rhombohedral As2BaLi4 in R-3m | DSH | computed maximum gap around the Fermi energy 1.500 eV | computed HOMO-LUMO energy gap ΔE_HL 1.500 eV
Ruddlesden-Popper O4Sr2Ti in I4/mmm | HISS | computed maximum gap around the Fermi energy 4.343 eV | computed HOMO-LUMO energy gap ΔE_HL 4.343 eV; vs experimental value: band gap 3.33 eV (Ruddlesden-Popper n=1 layered perovskite, tetragonal, powder, UV-Vis diffuse reflectance)
SiSn in C2, Sb substituting for Sn (site 3 of 5), 1 in 15 | r²SCAN | computed maximum gap around the Fermi energy 0.202 eV | computed HOMO-LUMO energy gap ΔE_HL 0.000 eV
Dion–Jacobson layered perovskite BiCsNb2O7, neutral Cs vacancy (V_Cs), 44-atom simulation cell | HSE | computed maximum gap around the Fermi energy 3.057 eV | computed HOMO-LUMO energy gap ΔE_HL 0.882 eV | total magnetic moment per cell 1 μB | maximum atom-resolved spin moment 0.260 μB
cubic Mg6MnO8 in Fm-3m, neutral O vacancy (V_O) (5-fold site), 30-atom simulation cell | HSE | computed maximum gap around the Fermi energy 1.292 eV | computed HOMO-LUMO energy gap ΔE_HL 1.292 eV | total magnetic moment per cell 6 μB | maximum atom-resolved spin moment 3.221 μB
Cs2CaCl2I2 in I4/mmm | LC-ωPBE | computed maximum gap around the Fermi energy 10.45 eV | computed HOMO-LUMO energy gap ΔE_HL 10.45 eV
trigonal Pt2S2Se4Sn in P3m1, neutral Se vacancy (V_Se) (site 4 of 4), 36-atom simulation cell | r2SCANh | computed maximum gap around the Fermi energy 0.410 eV | computed HOMO-LUMO energy gap ΔE_HL 0.410 eV
triclinic Fr2Te3Zn2 in P-1 | r²SCAN | computed maximum gap around the Fermi energy 0.854 eV | computed HOMO-LUMO energy gap ΔE_HL 0.854 eV
Sr2CoNbO6 in Fm-3m | r²SCAN | computed maximum gap around the Fermi energy 1.567 eV | computed HOMO-LUMO energy gap ΔE_HL 1.567 eV
SrSnO3 in Imma, Re substituting for Sr, 1 in 8 | MS-B86bl (remark: doubtful: the moment doesn't fit the electron count, so bands are partly filled on this k-mesh) | computed maximum gap around the Fermi energy 0.939 eV | computed HOMO-LUMO energy gap ΔE_HL 0.000 eV; vs experimental value: undoped SrSnO3 (Pnma): band gap 4.1 eV
orthorhombic CdHgMg2Te4 in Amm2, I-for-Te substitution (I_Te) (next to 1 Cd, 1 Hg and 2 Mg), 1/16 substitution | r²SCAN | computed maximum gap around the Fermi energy 1.230 eV | computed HOMO-LUMO energy gap ΔE_HL 0.000 eV
Tl2ZnI4 in P21, neutral Tl vacancy (site 1 of 2), 28-atom cell | GGA-PBEsol | computed maximum gap around the Fermi energy 2.716 eV | computed HOMO-LUMO energy gap ΔE_HL 0.000 eV
theta-Al2O3 in C2/m, P-for-O substitution (P_O) (site 1 of 3), 1/36 substitution | r2SCAN+rVV10 (remark: doubtful: the cell isn't fully relaxed) | computed maximum gap around the Fermi energy 2.902 eV | computed HOMO-LUMO energy gap ΔE_HL 0.861 eV; vs experimental value: undoped Al2O3 (θ, C2/m): band gap 7.4 eV
breyite (CaO3Si), Se-for-O substitution (Se_O) (site 1 of 9), 1/36 substitution | HSE | computed maximum gap around the Fermi energy 5.109 eV | computed HOMO-LUMO energy gap ΔE_HL 5.109 eV
Cd3SSe2 in Cc, As substituting for S, 1 in 6 | DD-PBE0 (remark: doubtful) | computed maximum gap around the Fermi energy 0.552 eV
monoclinic AlAs4In4P in Cm, neutral Ar interstitial defect (Ar_i), 30-atom simulation cell | HSE06@PBE | computed maximum gap around the Fermi energy 0.938 eV | computed HOMO-LUMO energy gap ΔE_HL 0.938 eV
orthorhombic GeO8SiSn2 in Imm2, neutral interstitial O (O_i), 36-atom simulation cell | HSE | computed maximum gap around the Fermi energy 4.054 eV | computed HOMO-LUMO energy gap ΔE_HL 4.054 eV
tetragonal FeGeNa2S4 in I-4, neutral interstitial Na (Na_i), 32-atom simulation cell | HSE (remark: doubtful) | computed maximum gap around the Fermi energy 0.923 eV | computed HOMO-LUMO energy gap ΔE_HL 0.923 eV
In5NP2As2 in Cm, neutral In vacancy (site 3 of 5), 30-atom cell | r2SCANh | computed maximum gap around the Fermi energy 0.258 eV | computed HOMO-LUMO energy gap ΔE_HL 0.000 eV
hexagonal GeSb4Te7 in P-3m1 | HSE | computed maximum gap around the Fermi energy 0.575 eV | computed HOMO-LUMO energy gap ΔE_HL 0.575 eV; vs experimental value: GeSb4Te7 (amorphous): optical gap 0.5 eV (film, optical transmission)
tetragonal GaP in P42/mnm, As-for-P substitution (As_P), 1/16 substitution | CAM-B3LYP | computed maximum gap around the Fermi energy 4.347 eV | computed HOMO-LUMO energy gap ΔE_HL 4.347 eV; vs experimental value: undoped GaP (phase not stated): band gap 2.35 eV (indirect (X valley), Varshni Eg at 0 K)
monoclinic Mg2O7Zn5 in C2/m, Ga-for-Zn substitution (Ga_Zn) (site 1 of 3), 1/15 substitution | HSE | computed maximum gap around the Fermi energy 2.999 eV | computed HOMO-LUMO energy gap ΔE_HL 0.000 eV
YAlN2 in P-4m2, neutral Y-on-Al antisite, 32-atom cell | LDA | computed maximum gap around the Fermi energy 0.870 eV | computed HOMO-LUMO energy gap ΔE_HL 0.870 eV
foordite Nb2O6Sn | PBEsol+U | computed maximum gap around the Fermi energy 1.826 eV | computed HOMO-LUMO energy gap ΔE_HL 1.826 eV; vs experimental value: optical gap 2.3 eV (powder, diffuse reflectance)
trigonal HgSe2TeZn2 in P3m1 | r2SCAN0 | computed maximum gap around the Fermi energy 1.811 eV | computed HOMO-LUMO energy gap ΔE_HL 1.811 eV
K3YCl6 in R-3, F substituting for Cl, 1 in 18 | HSE | computed maximum gap around the Fermi energy 6.569 eV | computed HOMO-LUMO energy gap ΔE_HL 6.569 eV
orthorhombic HfO8Si2Ti in C222 | GGA-PBEsol | computed maximum gap around the Fermi energy 2.512 eV | computed HOMO-LUMO energy gap ΔE_HL 2.512 eV
tetragonal Cd5Hg3Te8 in P-4, Zn-for-Cd substitution (Zn_Cd) (site 2 of 4), 1/10 substitution | DD-r2SCANH+SOC | computed maximum gap around the Fermi energy 0.738 eV | computed HOMO-LUMO energy gap ΔE_HL 0.738 eV
cubic Li3O4Ta in I-43m, neutral O vacancy (V_O) (next to 3 Li and 3 Ta), 32-atom simulation cell | HSE | computed maximum gap around the Fermi energy 2.731 eV | computed HOMO-LUMO energy gap ΔE_HL 2.702 eV; vs experimental value: undoped Li3O4Ta (alloy, Fm-3m): band gap 4.65 eV
rhombohedral AsI6KNa2 in R3, neutral K vacancy (V_K), 40-atom simulation cell | r²SCAN | computed maximum gap around the Fermi energy 2.736 eV | computed HOMO-LUMO energy gap ΔE_HL 0.000 eV
trigonal SZn in P3m1, Zr-for-Zn substitution (Zr_Zn) (site 1 of 8), 1/24 substitution | DD-RSH-CAM | computed maximum gap around the Fermi energy 2.611 eV | computed HOMO-LUMO energy gap ΔE_HL 1.064 eV | total magnetic moment per cell 2 μB | maximum atom-resolved spin moment 1.068 μB; vs experimental value: undoped SZn (zinc blende, F-43m): band gap 3.68 eV (direct, bulk)
tetragonal Ba3CaSe4 in P4/mmm, neutral Ca vacancy (V_Ca), 32-atom simulation cell | r²SCAN (remark: doubtful: the moment doesn't fit the electron count, so bands are partly filled on this k-mesh) | computed maximum gap around the Fermi energy 2.312 eV | computed HOMO-LUMO energy gap ΔE_HL 0.000 eV